Computed values

RbScGeBr6 [P312] was studied in DFT-PBEsol (remark: without LO-TO splitting), where its maximum zone-center phonon frequency (no LO-TO splitting) equals 253 cm-1.

Sc2PbSnO6 [R3] (biaxially strained by +3% in the (0001) plane, cell otherwise fixed) was studied in DFT-PBEsol (remark: without LO-TO splitting), where its maximum zone-center phonon frequency (no LO-TO splitting) equals 596 cm-1.

In the lab, unstrained In2O3 (cubic bixbyite, Ia-3) shows a highest zone-centre phonon of 628 cm⁻¹ (powder, 300 K, Raman scattering). indium oxide (In2O3) [C2/m] (-1.5% [100] uniaxial strain) was studied in DFT-PBEsol (remark: without LO-TO splitting), where its maximum zone-center phonon frequency (no LO-TO splitting) equals 645 cm-1.

ScFeO3 [Amm2] was studied in DFT-r2SCAN (remark: not the ground state; without LO-TO splitting), where its maximum zone-center phonon frequency (no LO-TO splitting) equals 691 cm-1.